Computed values

Crystal	Space group	Case	lab value	Functional	Remark	Volume [Å³/atom]
Sr2PdPt5Al4	Cmmm, #65	-	-	LDA	-	17.5
Rb2KI3Br6	C2/m, #12	-	-	r2SCAN	-	37.8
Hf5Se3S	Cm, #8	-	-	PBEsol	-	20.2
Fe4RhPd2Ni	P4/mmm, #123	-	-	AM05	-	12.4
ordered AgSbSe0.5S2.5	Cm, #8	external pressure of 3 GPa	-	SevenNet-0 (machine-learned potential)	doubtful: it relaxed to a cell whose proportions differ from the given one's by over 8%	23.2
ZrTiO4	P2/c	-2% biaxial strain in the (010) plane	-	PBEsol	-	10.3
NiO	I4/m, #87	-	NiO (Fm-3m): volume 9.11 Å³/atom (diffraction)	BEEF-vdW	-	11.1
MgB2Se4	I4/m, #87	-	-	B3LYP	-	22.2
C10H14N4O3	P-1	-	volume 9.83 Å³/atom (298 K, diffraction)	rVV10	-	9.2
SrNbPSe2	P4/mmm	-	-	SevenNet-l3i5 (machine-learned potential)	-	25.8
GeF4	I-43m, #217	external pressure of 2 GPa	GeF4 (I-43m) at ambient pressure: volume 16.50 Å³/atom (diffraction)	CHGNet 0.3.0+D3(BJ) (machine-learned potential)	-	14.3
MgSnO2	Imma, #74	-	-	rVV10	-	17.5
Ca2Ga2O5	Ima2	-1% biaxial strain in the (001) plane	-	r2SCAN	-	12.0
CBr3F	Pnma, #62	external pressure of 6 GPa	-	rVV10	-	20.1
RbK4CuAs2	R-3m, #166	-	-	PBEsol	-	30.7
YOBr	P4/nmm, #129	-	-	rev-vdW-DF2	-	20.2